First-principles data

compound, space group, case, functional, remark, net magnetization [Bohr magnetons per atom], measured
Sr2Fe2OS2Cl2, "I4/mmm, No. 139", uniaxial strain ε = +1% along [001], r2SCAN+rVV10, -, 0.89, -
lutetium iron oxide (LuFeO3), "R-3c, No. 167", -, HSE12s, -, 1.00, "LuFeO3 (orthoferrite, Pnma): saturation moment per atom = 0.0108 μB (in a saturating field, weak ferromagnetic moment of canted antiferromagnet)"
intermetallic Fe2Co, "P-3m1, No. 164", -, mBEEF, -, 2.38, -
intermetallic Mn2Fe2PdNi, "P2/m, No. 10", -, HSE06, -, 2.64, -
Ti2Mn3Fe, R-3m, on the lattice of Sc2Mn3Fe, PBEsol, -, 0.51, -
lanthanum manganese silicide (LaMnSi), "P4/nmm, No. 129", -, HSE06, -, 1.31, saturation moment per atom = 0.08 μB (PbFCl type)
rutile vanadium dioxide, -, uniaxial strain ε = +2% along [110], HSE06, -, 0.33, -
MnNi7, Fm-3m, -2.25% biaxial strain in the (001) plane, PBEsol, -, 0.95, -
intermetallic Sc4HfTiIn6, "I4/mmm, No. 139", biaxially strained by +2.25% in the (001) plane, optB86b-vdW, -, 0.00, -
intermetallic Mn2FePt9, "P-3m1, No. 164", -, PBEsol, -, 1.07, -
LaMn2AlGaSi, "P4mm, No. 99", -, MS-PBEl, doubtful: it relaxed to a cell whose proportions differ from the given one's by over 8%, 0.93, -
Ta3Fe3Ni3AlGa2, "Imm2, No. 44", -, r2SCAN, -, 0.50, -
intermetallic W2Co3Cu, "R-3m, No. 166", constrained to the Nb2Co3Cu lattice, r2SCAN, -, 1.09, -
intermetallic Mn2CoGa, "P4mm, No. 99", -, r2SCAN, doubtful: a reported test of magnetic order or of stability may not show what is said of it, 1.97, "Mn2CoGa (F-43m): saturation moment per atom = 0.5125 μB (polycrystal, 5 K, SQUID VSM magnetisation)"
L12-ordered Ni3Co, -, -, OFR2, -, 0.92, "Co0.25Ni0.75 (alloy, Fm-3m): saturation moment per atom = 0.89 μB"
gadolinium bismuth oxide (Gd2BiO2), "I4/mmm, No. 139", biaxially strained by -2% in the (001) plane, SCAN+rVV10, -, 2.80, -